crystal  space group  case  lab value  functional  volume [Å³ per atom]
PtCuAl  P3m1  pressurized to 9 GPa  -  MACE-MPA-0 (machine-learned potential)  13.6
Na6GeS  P-6m2  pressurized to 2 GPa  -  CHGNet 0.3.0 (machine-learned potential)  23.2
ordered Cd0.75Hg0.25S0.5Se0.5  Pmm2  -  -  Stillinger-Weber (force field)  26.3
WReSe4  P2_1/m  pressurized to 6 GPa  -  optB88-vdW  19.6
Li2BeSiO4  Pc  -  volume = 8.88 Å³/atom (diffraction)  DFT (PBEsol)  8.8
NaCl-type AlAs  -  -  AlAs (F-43m): volume = 22.67 Å³/atom (diffraction)  DFT (PBE)  18.7
CdZnTe2  P-4m2  -  -  Stillinger-Weber (force field)  31.1
NbOS  Cmmm  at 9 GPa  -  DFT-LDA  14.3
Cs2AgInCl6 double perovskite  -  pressurized to 1 GPa  Cs2AgInCl6 (Fm-3m) at ambient pressure: volume = 28.68 Å³/atom (213 K, diffraction)  revPBE  30.8
zinc-blende GaSb  F-43m  +3% strain applied along the [110] axis  -  MACE-MPA-0 (machine-learned potential)  30.2
Ga5AsSb4  R3m  +2% biaxial strain in the (10-10) plane  -  DFT (PBEsol)  28.1
In4GaAlN6  Cm  -  -  DFT (PBEsol)  13.8
cubic perovskite CsCaBr3  Pm-3m  -  -  MACE-MPA-0 (machine-learned potential)  38.5
In3GaP4  I422  -  -  DFT (PBEsol)  19.4
CoCu2Al  R3m  -  -  DFT (PBEsol)  11.8
TaPtSe4  P2/m  at 2 GPa  -  vdW-DF  23.9
Ni3AlBi  P-6m2  -  -  MACE-MPA-0 (machine-learned potential)  15.7
PbSrTa2O6  P4/mmm  ε_biax = +1.5% in the (110) plane  -  DFT (PBEsol)  13.2
Ga2S3  Imm2  pressurized to 2 GPa  Ga2S3 (Cc) at ambient pressure: volume = 21.34 Å³/atom (294 K, diffraction)  WC  20.3
HfZrTiTe6  P3m1  ε_biax = +0.75% in the (0001) plane  -  optB88-vdW  30.9
HfN  P63/mmc  at 5 GPa, started as P63/mmc  HfN (Fm-3m) at ambient pressure: volume = 11.53 Å³/atom (diffraction)  DFT (PBEsol)  11.1
Ta3Mo2CrN6  P3m1  -  -  DFT (PBEsol)  9.9
ordered W0.5Mo0.5Si2  Cmme  ε_biax = +1% in the (010) plane  -  optB88-vdW  14.1
MgZnGeSb2  P-6m2  at 1 GPa  -  DFT (PBEsol)  25.2